At the rev-vdW-DF2 level, Co2AgAl (P4/mmm) (on the lattice of Co2CuAl) shows a density of states within about 0.2 eV of the Fermi level of 1.009 states/eV per atom, a mean Fermi velocity of 2.336 10⁵ m/s, a spin polarisation near the Fermi level of -64.32 % and a largest spin moment on one atom of 0.889 μB.
According to PET-OMat-S (machine-learned potential), Ti2PtNi (P21/m) (remark: without LO-TO splitting) has a highest zone-center phonon of 310 cm⁻¹.
According to HSE06+D3, C6N4 (P21/c) has a lattice constant a of 6.957 Å, a lattice constant b of 6.125 Å, a lattice constant c of 9.586 Å, a density of 1.343 g/cm³, a mean distance to the nearest neighbour of 1.194 Å and a β of the conventional cell of 129.1 °. When it is measured, b = 6.21 Å (295 K, X-ray diffraction, on the paper's own axes).
According to r2SCAN, Mg4Zn4S7Se (P3m1) has a volume of 21.4 Å³ per atom.